Formula & Symmetry & Case & Functional & Remark & Result & measured \\
\hline
monoclinic ordered Ge$_{0.875}$Si$_{0.125}$ & P2$_1$/m, No. 11 & neutral Si$_\text{Ge}$ defect (site 5 of 7), 64 atoms per supercell & HSE06 hybrid DFT & - & calculated widest gap near the Fermi level 0.564 eV; calculated gap between filled and empty levels 0.564 eV & - \\
cubic ordered Mg$_{0.75}$Zn$_{0.25}$O & P-43m, No. 215 & neutral V$_\text{O}$ defect, 32 atoms per supercell & GGA-PBEsol & - & calculated widest gap near the Fermi level 2.119 eV; calculated gap between filled and empty levels 2.119 eV & - \\
tetragonal AgPbSeF & P4/nmm, No. 129 & neutral V$_\text{Se}$ defect, 32 atoms per supercell & HISS & - & calculated widest gap near the Fermi level 1.294 eV; calculated gap between filled and empty levels 1.294 eV & - \\
monoclinic Ga$_5$AlP$_4$As$_2$ & Pm, No. 6 & Pb$_\text{Ga}$ defect (site 3 of 5), 5% Pb-doped & r2SCAN meta-GGA & - & calculated widest gap near the Fermi level 1.127 eV; calculated gap between filled and empty levels 0.000 eV & - \\
orthorhombic BaGa$_2$Se$_2$Te$_2$ & Cccm, No. 66 & - & HSE06 hybrid DFT & - & calculated widest gap near the Fermi level 1.880 eV; calculated gap between filled and empty levels 1.880 eV & - \\
tetragonal AgGaS$_2$ & - & Zr$_\text{Ga}$ defect, 10% Zr-doped & HSE06 hybrid DFT & - & calculated widest gap near the Fermi level 1.750 eV; calculated gap between filled and empty levels 0.500 eV; net spin moment of the cell 1 μB; largest spin moment on one atom 0.526 μB & undoped AgGaS2 (I-42d): band gap 2.6 eV \\
triclinic ZrSn$_4$S$_2$Se$_8$ & P1, No. 1 & neutral V$_\text{Se}$ defect (site 2 of 8), 30 atoms per supercell & HSE06+D3(BJ) & - & calculated widest gap near the Fermi level 0.930 eV; calculated gap between filled and empty levels 0.930 eV & - \\
triclinic RbSbS$_2$ & P-1, No. 2 & Pb$_\text{Sb}$ defect (site 2 of 2), 12.5% Pb-doped & HLE17 & - & calculated widest gap near the Fermi level 1.802 eV; calculated gap between filled and empty levels 0.540 eV & - \\
triclinic Se$_{18}$S$_8$I & P1, No. 1 & two dopants in close proximity & DFT-LDA & - & calculated widest gap near the Fermi level 1.026 eV; calculated gap between filled and empty levels 1.026 eV & - \\
orthorhombic SiP2 & Pnma & O substituting for P (site 1 of 4), 1 in 32 & r²SCAN+rVV10 & - & calculated widest gap near the Fermi level 0.838 eV; calculated gap between filled and empty levels 0.000 eV & undoped SiP2 (Pnma): optical gap 2.06 eV (5.5 K, A-exciton photoluminescence) \\
hexagonal MoTe$_2$ & - & - & rVV10 & - & calculated widest gap near the Fermi level 0.680 eV; calculated gap between filled and empty levels 0.680 eV & band gap 1.0 eV (indirect, bulk) \\
orthorhombic Hf$_3$Pd$_4$Bi$_2$Sb$_2$ & Fmm2, No. 42 & Ta$_\text{Hf}$ defect (site 2 of 2), 1-in-9 replacement & HSE06 hybrid DFT & - & calculated widest gap near the Fermi level 0.448 eV; calculated gap between filled and empty levels 0.000 eV & - \\
Ag2CdSiS4 & Pmn21 & Ta substituting for Cd, 1 in 4 & HSE06 hybrid DFT & - & calculated widest gap near the Fermi level 1.496 eV; calculated gap between filled and empty levels 0.115 eV; net spin moment of the cell 1 μB; largest spin moment on one atom 0.285 μB & undoped Ag2CdSiS4 (Pmn21): band gap 2.56 eV (powder, diffuse reflectance) \\
RhTeBr & - & S$_\text{Br}$ defect in a sheet, 1-in-12 replacement & r2SCAN meta-GGA & doubtful & calculated widest gap near the Fermi level 0.708 eV & - \\
BiInMn2O6 & R3 & Sb substituting for Bi, 1 in 4 & r²SCANh & - & calculated widest gap near the Fermi level 1.509 eV; calculated gap between filled and empty levels 1.509 eV; net spin moment of the cell 34 μB; largest spin moment on one atom 4.300 μB & - \\
cubic Rb$_2$MgMnF$_6$ & Fm-3m, No. 225 & neutral Li$_\text{i}$ defect, 40 atoms per supercell & PBEsol+U & doubtful: the moment doesn't fit the electron count, so bands are partly filled on this k-mesh & calculated widest gap near the Fermi level 4.553 eV; calculated gap between filled and empty levels 0.000 eV & - \\
ZrTi$_2$SnSe$_8$ & - & neutral V$_\text{Ti}$ defect in a sheet, 24 atoms per supercell & mTASK & - & calculated widest gap near the Fermi level 0.857 eV; calculated gap between filled and empty levels 0.857 eV & - \\
Ba2OTe & P4/nmm & S substituting for O, 1 in 8 & AK13 & - & calculated widest gap near the Fermi level 3.383 eV; calculated gap between filled and empty levels 3.383 eV & undoped Ba2OTe (P4/nmm): optical gap 3.0 eV (approximate value) \\
defect chalcopyrite HgAl$_2$S$_4$ & - & Ge$_\text{Al}$ defect (site 2 of 2), 1-in-16 replacement & r2SCAN meta-GGA & - & calculated widest gap near the Fermi level 1.953 eV; calculated gap between filled and empty levels 0.321 eV & - \\
cubic KTaO$_3$ & Pm-3m, No. 221 & - & r²SCANh+SOC & - & calculated widest gap near the Fermi level 3.267 eV; calculated gap between filled and empty levels 3.267 eV & band gap 3.65 eV (perovskite, cubic, 77 K, second of two analyses, Faraday effect) \\
triclinic Pb$_2$Cd$_2$SSe$_3$ & P1, No. 1 & neutral O$_\text{i}$ defect, 32 atoms per supercell & HSE06 hybrid DFT & - & calculated widest gap near the Fermi level 1.863 eV; calculated gap between filled and empty levels 1.863 eV & - \\
Ba2BiTaO6 & C2/m & Li substituting for Bi, 1 in 4 & HISS & doubtful & calculated widest gap near the Fermi level 1.922 eV & Ba2BiTaO6 (R-3): band gap 3.2 eV (film, 40 nm, optical absorption) \\
monoclinic AgHS & C2/m, No. 12 & - & r2SCAN meta-GGA & - & calculated widest gap near the Fermi level 0.928 eV; calculated gap between filled and empty levels 0.928 eV & - \\
orthorhombic GaAl$_5$N$_6$ & Amm2, No. 38 & neutral V$_\text{N}$ defect (site 5 of 6), 48 atoms per supercell & r2SCAN meta-GGA & - & calculated widest gap near the Fermi level 2.236 eV; calculated gap between filled and empty levels 0.915 eV & - \\
orthorhombic Rb$_7$Au$_5$O$_2$ & Immm, No. 71 & neutral V$_\text{O}$ defect, 28 atoms per supercell & r²SCANh & doubtful: a label or description may not fit the structure that was computed & calculated widest gap near the Fermi level 0.484 eV; calculated gap between filled and empty levels 0.484 eV & - \\
chalcopyrite AgGaTe$_2$ & - & Y$_\text{Ag}$ defect, 1-in-8 replacement & HSE06 hybrid DFT & - & calculated widest gap near the Fermi level 1.029 eV; calculated gap between filled and empty levels 0.000 eV & undoped AgGaTe2 (chalcopyrite, I-42d): band gap 1.32 eV (300 K) \\
CdP2 & Pna21 & Au substituting for Cd, 25% Au & HSE06 hybrid DFT & - & calculated widest gap near the Fermi level 1.576 eV; calculated gap between filled and empty levels 0.000 eV & undoped CdP2 (P43212): band gap 2.02 eV (single crystal, 293 K) \\
hexagonal MgCdZnO$_3$ & P6$_3$mc, No. 186 & neutral V$_\text{Zn}$ defect, 48 atoms per supercell & SCAN+rVV10 & - & calculated widest gap near the Fermi level 0.660 eV; calculated gap between filled and empty levels 0.000 eV & - \\
K3HWOS4 & Pmn21 & - & HSE06 hybrid DFT & - & calculated widest gap near the Fermi level 3.402 eV; calculated gap between filled and empty levels 3.402 eV & - \\
monoclinic Pb$_5$SnS$_5$Se & Pm, No. 6 & - & HSE06 hybrid DFT & - & calculated widest gap near the Fermi level 0.480 eV; calculated gap between filled and empty levels 0.480 eV & - \\
cubic In$_6$Ga$_2$PtO$_8$ & Fm-3m, No. 225 & Zn$_\text{Ga}$ defect, 1-in-4 replacement & r2SCAN meta-GGA & - & calculated widest gap near the Fermi level 1.040 eV; calculated gap between filled and empty levels 0.000 eV & - \\
BaCaZnBi2 & Cmc21 & Ge substituting for Bi (8-fold site), 1 in 12 & HSE06 hybrid DFT & - & calculated widest gap near the Fermi level 0.228 eV; calculated gap between filled and empty levels 0.000 eV & - \\